Calculated properties

Within G0W0 with spin-orbit coupling, Cs2Te2 (space group Pbam, orthorhombic) is found to have a computed band-gap energy of 2.49 eV.
Rh2CoSn (space group I4/mmm) was studied in DFT-r2SCAN, where its crystallographic density Dx equals 10.83 g/cm3, its decomposition energy (negative if stable) equals 15 meV atom⁻¹, its crystal binding energy relative to isolated atoms equals 4.98 eV per atom and its density of states at the Fermi level equals 0.35 per eV per atom.
Within r²SCAN+U+rVV10, CaVO2 (space group R-3m) is found to have an elastic shear modulus of 100 GPa and a Young's modulus E of 246 GPa.
Within DFT-HSE06, ZrSi2O6 (space group C2/c, monoclinic) is found to have a computed minimum vertical gap between the valence and conduction bands of 6.96 eV, a crystallographic density Dx of 3.49 g/cm3 and a decomposition energy (negative if stable) of 48 meV atom⁻¹.
Within r²SCAN+rVV10, the (101) surface of chalcopyrite ZnSnAs2 (space group I-42d) is found to have a surface energy σ of 0.80 J m⁻².
Within DFT-r2SCAN, Zr2IrAl3 (space group R-3m) is found to have a bulk modulus B of 155 GPa.
Within DFT-r2SCAN, Si2TeSe (space group R-3m, rhombohedral) is found to have a bulk modulus B of 60 GPa.
Ba2Tl (space group I4/mmm, tetragonal) was studied in optB86b-vdW, where its formation energy equals -0.35 eV per atom.
Within DFT-HSE06, La3YO6 (space group Cm, monoclinic) is found to have a computed minimum vertical gap between the valence and conduction bands of 5.06 eV and a computed band-gap energy (incl. SOC) of 4.85 eV.
Within DFT-HSE06, CaGeTe2 (space group Pm, monoclinic) is found to have a computed band-gap energy of 1.32 eV.
Th3CoSi2 (space group Pnma, orthorhombic) was studied in DFT-r2SCAN, where its formation energy equals -0.61 eV per atom.
beta-Li3TaO4 (space group C2/c) was studied in DFT-HSE06, where its computed minimum vertical gap between the valence and conduction bands equals 6.31 eV and its computed band-gap energy (incl. SOC) equals 6.21 eV. Experiment gives Li3TaO4 (C2/c) a smallest direct gap of 4.85 eV (diffuse reflectance).